DFT results

We ran HSE06 on hexagonal yttrium oxysulfide (space group P-3m1) and found that its calculated smallest direct gap is 4.39 eV and its calculated band gap in the presence of spin-orbit coupling is 4.10 eV. Experiment gives it a band gap of 4.8 eV.
When BaCdS2 (space group Pnma) is calculated with r2SCAN, the bulk modulus K is 32 GPa.